Computed values

Task: estimate the HSE06 result for Rb5KO2Te (P4/mmm).
Answer: calculated min. direct gap 1.196 eV

Q: What does LDA give for BaRu2GeP (I4mm)?
A: The DOS within ~0.2 eV of EF is 0.411 states/eV per atom.

Task: estimate the PBEsol result for Hf3Au (Pm-3n).
Answer: DOS within ~0.4 eV of EF 0.948 states/eV per atom and ω_max(Γ) of the simulation cell 211.7 cm-1

Task: estimate the PET-OMat-S (machine-learned potential) result for Ti3Si (Pm-3n) (on the lattice of V3Si) (remark: without LO-TO splitting).
Answer: maximum zone-center phonon frequency (no LO-TO splitting) 391 cm-1

Q: What does GFN1-xTB (tight binding) give for ordered AlP0.25As0.5Sb0.25 (I-42m) (+3% uniaxial strain along [100]) (remark: without LO-TO splitting)?
A: The maximum zone-center phonon frequency (no LO-TO splitting) is 408 cm-1.

Q: What does SOGGA11 give for Sc2RuCo (Fm-3m)?
A: The heat of formation is -0.44 eV atom⁻¹.

Task: estimate the HSE06 result for Ca3Sn2PbTe6 (C2/m) (+0.5% biaxial strain in the (001) plane) (remark: without LO-TO splitting).
Answer: maximum zone-center phonon frequency (no LO-TO splitting) 162 cm-1

Q: What does optB88-vdW give for VFeF6 (R-3) (+1% biaxial strain in the (0001) plane)?
A: The net spin moment is 0.38 μB per atom.

Q: What does r2SCAN give for In4Bi (P-3m1) (remark: without LO-TO splitting)?
A: The maximum zone-center phonon frequency (no LO-TO splitting) is 112 cm-1.

Task: estimate the PET-OMat-S (machine-learned potential) result for Zr2Pd4ZnAl (P-3m1).
Answer: arithmetic mean of the Voigt and Reuss shear moduli 45.24 GPa, Young's modulus E in the Hill approximation 122.5 GPa, elastic stiffness c11 208.8 GPa, elastic stiffness c12 117.6 GPa, elastic stiffness c13 90.83 GPa and elastic stiffness c33 238.2 GPa

Task: estimate the PBEsol result for vacancy-ordered double perovskite rubidium hexachloroplumbate (Fm-3m) (on the lattice of Rb2PoCl6) (remark: doubtful).
Answer: mean high-frequency relative permittivity 3.227 and n_avg (long-wavelength limit, mean over directions) 1.796

Task: estimate the PET-MAD-S 1.6 (machine-learned potential) result for Sr6Ca2N4Se (R3m) (+0.8% biaxial strain in the (0001) plane).
Answer: minimum optical phonon frequency ω_min at the Γ point (imaginary modes negative) 55.67 cm-1

Task: estimate the SOGGA11 result for AgCuZnSiS4 (I-4).
Answer: cell volume per atom 19.7 Å³ per atom

Q: What does r2SCAN0 give for LuYO4 (Cm)?
A: The calculated band gap Eg is 6.94 eV.

Measurements on WS2 (P63/mmc) find a volume of 17.68 Å³/atom (diffraction).
Task: estimate the rVV10 result for 2H-tungsten disulfide (P63/mmc).
Answer: cell volume per atom 18.6 Å³ per atom

Task: estimate the r2SCAN+SOC result for Mg3La (P63/mmc).
Answer: DOS within ~0.2 eV of EF 0.883 states/eV per atom